DFT results

Crystal	Space group	System	Functional	Remark	Result	experimental value
AsBa2GaPd6	R-3m	-	r2SCAN meta-GGA	-	formation energy -0.72 eV per atom	-
Fr2CuBr5	P4/mmm	-	mBEEF	-	formation energy -1.19 eV per atom	-
SSe5W3	Cm	-	rev-vdW-DF2	-	hole mass (harmonic mean over directions) 0.869 m_e	-
CoFeMn5Pt	Pmm2	-	PET-OMat-S (machine-learned potential)	-	lowest optical phonon at the zone centre (negative if imaginary) 114.3 cm⁻¹	-
Cd2Mg2S2SeTe	P4/mmm	-	PET-MAD-S 1.6 (machine-learned potential)	-	bulk modulus 67 GPa	-
ClISc	C2/m	-	TM	-	density of states within about 0.4 eV of the Fermi level 0.745 states/eV per atom	-
Ni5V	Cmmm	-	MEAM (force field)	doubtful: it relaxed to a cell whose proportions differ from the given one's by over 8%	lowest optical phonon at the zone centre (negative if imaginary) 123.2 cm⁻¹	-
GaO3Sc	R3m	-	GGA-PBEsol	-	lowest optical phonon at the zone centre (negative if imaginary) 100.5 cm⁻¹; mean electronic relative permittivity 4.832; long-wavelength refractive index (mean over directions) 2.198; birefringence (extraordinary less ordinary index) -0.099	-
Al3Cu3NbNi3Ti2	Imm2	under 5 GPa	r2SCAN meta-GGA	-	volume 12.7 Å³ per atom	-
Al3Ga5S3Se5	P3m1	-	r²SCAN+D3(BJ)	-	formation energy -0.79 eV per atom	-
Lu2GeBr2	P-3m1	-	PET-OMAD-S+D3(BJ) (machine-learned potential)	-	elastic constant C44 12.53 GPa; Poisson's ratio (Hill average) 0.308	-
PtS4Zr	P2/m	-1% [001] uniaxial strain	evGW0@r²SCAN	-	calculated smallest direct gap 1.954 eV	-
Cr3Ge	Pm-3n	-1.5% biaxial strain in the (111) plane	MS-B86bl	doubtful: the average over energy may be far from the value at the Fermi level itself, and can even change the other way	density of states within about 0.2 eV of the Fermi level 0.709 states/eV per atom	-
CaRuO3	P63/mmc	-	r2SCAN meta-GGA	-	formation energy -1.92 eV per atom	-
MnFe3	Pmma	+4.5% uniaxial strain along [100]	GGA-PBEsol	-	lattice constant a 4.100 Å; lattice constant b 3.946 Å; lattice constant c 5.437 Å; density 8.400 g/cm³; mean distance to the nearest neighbour 2.389 Å; shortest distance from Mn to its first shell of neighbours 2.377 Å	-
Co4FeSi2	R-3m	-	PBEsol+DMFT	-	largest lasting moment of a d shell in the paramagnet 2.361 μB; largest instantaneous moment of a d shell 2.615 μB	-
S2Se4TaTi2	Cm	(001) plane strained biaxially by -0.5%	rVV10	-	density of states within about 0.2 eV of the Fermi level 0.470 states/eV per atom; energy relative to the unstrained cell 0.446 meV/atom; mean in-plane stress, positive in tension -0.679 GPa	-
36H-silicon carbide	-	-	GFN1-xTB (tight binding)	-	volume 11.3 Å³ per atom	volume = 10.33 Å³/atom (diffraction)
CuC2N3	Cmcm	-1% uniaxial strain along [001]	HSE06+D3	doubtful	hole mass (harmonic mean over directions) 1.009 m_e	-
Mg2O3V	P-3m1	-	PET-OMat-S (machine-learned potential)	doubtful: it relaxed to a cell whose proportions differ from the given one's by over 8%; without LO-TO splitting	highest zone-center phonon frequency 590 cm⁻¹	-
Cd4Co	Ibam	-	PET-OMat-S (machine-learned potential)	-	lowest optical phonon at the zone centre (negative if imaginary) 31.25 cm⁻¹	-
FeSi2Zr2	C2/m	-0.5% [001] uniaxial strain	GGA-PBEsol	-	density of states within about 0.2 eV of the Fermi level 0.549 states/eV per atom; energy relative to the unstrained cell 0.276 meV/atom; uniaxial stress, positive in tension -1.230 GPa	-
Al2Au2Sn	P3m1	-	r2SCAN meta-GGA	-	density of states within about 0.2 eV of the Fermi level 0.359 states/eV per atom	-
CrI3Rb	C2/m	-	HSE06 hybrid DFT	-	density 4.211 g/cm³; mean distance to the nearest neighbour 2.951 Å; lattice constant a 13.93 Å; lattice constant b 8.131 Å; lattice constant c 7.277 Å; β of the conventional cell 97.25 °	-
UMn2Ge2	I4/mmm	+2.4% biaxial strain in the (001) plane	HISS	-	net magnetic moment 2.26 μB per atom	unstrained UMn2Ge2 (I4/mmm): saturation moment per atom = 1.23 μB (single crystal, pulsed-field magnetisation along the easy c axis)
AsAu3S2Se	Cm	-	r²SCAN+rVV10	-	formation energy -0.03 eV per atom	-
B2Ga2N3P	P3m1	-	rev-vdW-DF2	-	volume 12.2 Å³ per atom	-
RbCrSe2O8	P-3	on the lattice of RbCrS2O8	GGA-PBEsol	doubtful	mean electron effective mass 3.07 electron masses	-
Ti2Mo5	C2/m	-	r²SCAN-L	-	density of states within about 0.2 eV of the Fermi level 0.767 states/eV per atom	-
Al3Mo4Nb	P4/mmm	-	PET-OMat-S (machine-learned potential)	-	bulk modulus 163 GPa	-
delafossite AgInO2	R-3m	+3.6% shear strain between [11-20] and [0001]	BLYP+D3	doubtful	hole mass (harmonic mean over directions) 1.293 m_e	-
Br2Cl4KMoRb	C2	+2.4% [001] uniaxial strain	PBEsol+DMFT	-	largest lasting moment of a d shell in the paramagnet 1.866 μB; largest instantaneous moment of a d shell 2.282 μB	-